monoclinic HgZn2Te3 in Cc by hybrid DFT (HSE06) -> formation energy from the elements -0.50 eV atom⁻¹
pyroxene CaMnGe2O6 by DFT (r2SCAN) -> formation energy from the elements -2.23 eV atom⁻¹
1T-SnSe2 by r2SCAN+rVV10 -> formation energy from the elements -0.44 eV atom⁻¹; vs experiment: formation enthalpy -124.7 kJ/mol (298 K)
monoclinic HfNb6Mo2 in C2/m by DFT (r2SCAN) -> formation energy from the elements -0.05 eV atom⁻¹
1T-ZrTe2 by r2SCAN+D4 -> formation energy from the elements -1.06 eV atom⁻¹; vs experiment: formation enthalpy -294.1 kJ/mol (powder, 298.15 K, fluorine combustion calorimetry)
rhombohedral Mo2O3 in R-3c by hybrid DFT (HSE06) -> formation energy from the elements -1.70 eV atom⁻¹
tetragonal Pd5AuTe in P4/mmm by DFT (r2SCAN) -> formation energy from the elements -0.20 eV atom⁻¹
orthorhombic Nd4O4S3 in Amm2 by r2SCAN+rVV10 -> formation energy from the elements -3.12 eV atom⁻¹
monoclinic Gd2MoO6 in C2/c by r2SCAN+U -> formation energy from the elements -3.12 eV atom⁻¹
SrZnBi2 in I4/mmm by r2SCAN+rVV10 -> formation energy from the elements -0.54 eV atom⁻¹
C15 NbCo2 in Fd-3m by DFT (r2SCAN) -> formation energy from the elements -0.07 eV atom⁻¹; vs experiment: formation enthalpy -13.7 kcal/mol (298 K)
tetragonal ZnP2 by hybrid DFT (HSE06) -> formation energy from the elements -0.33 eV atom⁻¹; vs experiment: formation enthalpy -101.7 kJ/mol, or -0.3513 eV/atom (tetragonal, 298 K)
trigonal SrAl2Si2 in P-3m1 by DFT (r2SCAN) -> formation energy from the elements -0.36 eV atom⁻¹
trigonal Ru36C in P-3m1, ISPIN = 1 by DFT (r2SCAN) -> formation energy from the elements 0.05 eV atom⁻¹
AgGa2AsSe2 in I-4m2 by r2SCANh -> formation energy from the elements -0.53 eV atom⁻¹
monoclinic CaLa2WO7 in P2_1/c by r2SCAN+rVV10 -> formation energy from the elements -3.32 eV atom⁻¹